First-principles data

Task: estimate the LC-ωPBE result for Ga4TeS3 in Pm.
Answer: calculated energy gap 6.65 eV

Task: estimate the r2SCAN result for LaMoN3 in P21/m, monoclinic (under biaxial strain of +2% in the (001) plane, other dimensions fixed).
Answer: calculated lowest direct band-gap energy E_dir 1.603 eV

Task: estimate the HSE06 result for AuBSe2 in I-42d, tetragonal (remark: doubtful).
Answer: direction-averaged hole mass mh (harmonic mean) 0.544 m_e

Task: estimate the r²SCAN+SOC result for MoPt3 in Pmmn.
Answer: heat of formation -0.28 eV per atom

Q: What does r2SCAN give for Ga6As3Sb2Bi in C2/m, monoclinic?
A: The density of states N(E) averaged over approximately EF ± 0.4 eV is 0.425 states/eV per atom.

Q: What does OFR2 give for C12H11Cl3CoN6 in P-1, triclinic?
A: The largest local spin magnetic moment μ_spin is 2.473 Bohr magnetons.

Q: What does HSEsol give for MgZnInAl2 in I4mm, tetragonal?
A: The calculated energy gap is 0.00 eV.

Q: What does r²SCAN+rVV10 give for C18H4I4N4S4 in P-1, triclinic (at a pressure of 6 GPa)?
A: The a is 6.180 Å, the b-axis lattice constant is 7.179 Å, the lattice constant c is 10.30 Å, the mass density is 3.530 g/cm³, the average nearest-neighbor distance is 1.408 Å and the shortest N–neighbor distance in the first coordination shell is 1.300 Å.

Q: What does HISS give for IrSeBr in Pmmn, orthorhombic (fixed IrSBr cell)?
A: The calculated energy gap is 1.65 eV.

Task: estimate the r2SCAN result for BaMgTe2 in P4/mmm, tetragonal (remark: doubtful: the gap is so narrow that the bands may be inverted).
Answer: direction-averaged hole mass mh (harmonic mean) 0.274 m_e

Task: estimate the r2SCAN result for NaLiSc2S4 in P3m1, trigonal (at a pressure of 4 GPa).
Answer: volume 18.1 Å³/atom

Task: estimate the AM05 result for Hg4ZnSeTe4 in R3m, rhombohedral (remark: doubtful: it includes the strain energy of another functional's geometry).
Answer: heat of formation -0.23 eV per atom

Q: What does HSE06 give for PuIr3B2 in P6/mmm, hexagonal ((0001) in-plane biaxial strain of +2.4%)?
A: The calculated energy gap is 0.00 eV.

Task: estimate the r2SCAN result for Ni3Cu3Ga2 in Pmmm, orthorhombic ((010) in-plane biaxial strain of -1.5%).
Answer: longest Cu–X distance (X = first-shell neighbor) 2.583 Å and perpendicular strain ε⊥ along the (010) normal 1.677 %

Measurements on BN (F-43m) find a volume of 5.91 Å³/atom (diffraction).
Q: What does GFN1-xTB (tight binding) give for rhombohedral BN?
A: The volume is 9.2 Å³/atom.

Q: What does r2SCAN give for Li5HF4 in C2/m, monoclinic?
A: The volume is 7.9 Å³/atom.

Q: What does r2SCAN give for Ag5Te2Se in C2/c, monoclinic (under biaxial strain of +2.4% in the (001) plane, other dimensions fixed)?
A: The average nearest-neighbor distance is 2.679 Å, the shortest Te–neighbor distance in the first coordination shell is 2.766 Å and the longest Te–X distance (X = first-shell neighbor) is 3.073 Å.

Task: estimate the HSE06 result for HgMn3Se3Te in P3m1, trigonal (ferromagnetically ordered).
Answer: net magnetization 1.88 μ_B/atom

Q: What does PBEsol give for KGdSSe in R3m, rhombohedral (fixed KLaSSe cell)?
A: The average nearest-neighbor distance is 2.986 Å and the average distance from the Gd site to its 6 nearest neighbors is 2.886 Å.

Q: What does MEAM (force field) give for Co3Ni4 in R3, rhombohedral (under +1.5% shear between [1-100] and [0001])?
A: The E(ε) − E(0) is 0.618 meV per atom and the shearing stress (τ) is 1.203 GPa.

Task: estimate the PBEsol result for ScTiTa2O8 in P2.
Answer: heat of formation -3.11 eV per atom

Task: estimate the vdW-DF-C09 result for FePd2Ni in P2/m (at 12 GPa).
Answer: net magnetization 1.07 μ_B/atom

Task: estimate the r2SCAN result for HfCrAl6 in P4/mmm, tetragonal (parallel (FM) spin order).
Answer: density of states N(E) averaged over approximately EF ± 0.4 eV 0.322 states/eV per atom, spin polarization P close to the Fermi level -22.27 % and largest local spin magnetic moment μ_spin 2.758 Bohr magnetons

Q: What does PBEsol give for Hf3Si4C7 in R3m (on the lattice of Ti3Si4C7)?
A: The calculated energy gap is 0.67 eV.

Q: What does LDA give for TiMnO3-II?
A: The net magnetization is 0.00 μ_B/atom.

Q: What does r2SCAN give for CsRbNiC2 in P-6m2, hexagonal?
A: The heat of formation is 0.03 eV per atom.

Q: What does r2SCAN give for Ca2IrNi3P4 in P-4m2 (at 4 GPa)?
A: The density of states N(E) averaged over approximately EF ± 0.2 eV is 0.520 states/eV per atom.

Task: estimate the PBEsol result for KAgO2 in C2/m.
Answer: volume 16.2 Å³/atom

Measurements on BaWO4 (I41/a) find a formation enthalpy of -402 kcal/mol, or -2.91 eV/atom (298 K).
Q: What does LAK give for BaWO4 in I41/amd, tetragonal?
A: The heat of formation is -2.93 eV per atom.

Experiment gives unstrained SnO2 (P42/mnm) a volume of 11.97 Å³/atom (diffraction).
Q: What does rigid-ion Morse (force field) give for tetragonal rutile SnO2 ((100) in-plane biaxial strain of -1.5%)?
A: The volume is 11.8 Å³/atom.

Task: estimate the HSE06 result for Na2TiFCl4 in P4/mmm, tetragonal.
Answer: volume 23.6 Å³/atom

Q: What does r2SCAN give for YFe2Al2 in I4/mmm, tetragonal (ferromagnetically ordered) (remark: doubtful)?
A: The volume is 17.0 Å³/atom.